Calculated properties

DFT (r2SCAN) run on SnHfO4 (No. 65), -2.25% (100) biaxial strain finished: lattice constant a = 6.835 Å, lattice constant b = 6.665 Å, lattice constant c = 3.126 Å, density = 8.424 g/cm³, mean distance to the nearest neighbour = 2.042 Å, shortest distance from O to its first shell of neighbours = 2.032 Å
DFT-LDA run on PbLi2Se2 (No. 164) (remark: doubtful: it includes the strain energy of another functional's geometry) finished: formation energy = -0.95 eV per atom
PET-MAD-S 1.6 (machine-learned potential) run on Nb4N5 (No. 87), -0.8% (001) biaxial strain (remark: without LO-TO splitting) finished: highest zone-center phonon = 612 cm⁻¹
DFT (PBEsol) run on GaIn2YN4 (No. 6) (remark: without LO-TO splitting) finished: highest zone-center phonon = 632 cm⁻¹
DFT (r2SCAN) run on ZnCu2Sr (No. 166) (remark: without LO-TO splitting) finished: highest zone-center phonon = 219 cm⁻¹
hybrid DFT (HSE06) run on Cu2Ni3Y (No. 191), +0.75% (0001) biaxial strain (remark: without LO-TO splitting) finished: highest zone-center phonon = 301 cm⁻¹
B3PW91 run on NbLi3O4 (No. 139), +1.5% (110) biaxial strain finished: volume = 9.2 Å³ per atom; vs lab value: unstrained NbLi3O4 (C2/m): volume 9.39 Å³/atom (20 K, diffraction)
rev-vdW-DF2 run on PdO2 (No. 186) finished: lowest optical phonon at the zone centre (negative if imaginary) = 35.15 cm⁻¹, mean lattice thermal conductivity at 300 K = 181.6 W/(m K), lattice thermal conductivity across the c axis at 300 K = 270.8 W/(m K), mean lattice thermal conductivity at 300 K with a single isotope of each element = 219.8 W/(m K)
DFT (PBEsol) run on RhVGe (No. 216) finished: formation energy = -0.43 eV per atom
SG4 run on InScLaMg (No. 216) finished: elastic constant C44 = 54.16 GPa, Poisson's ratio (Hill average) = 0.273
hybrid DFT (HSE06) run on Cu2CdBaP2 (No. 164) (remark: doubtful) finished: calculated smallest direct gap = 0.829 eV
DFT (r2SCAN) run on VCsOBr4 (No. 5) finished: formation energy = -1.64 eV per atom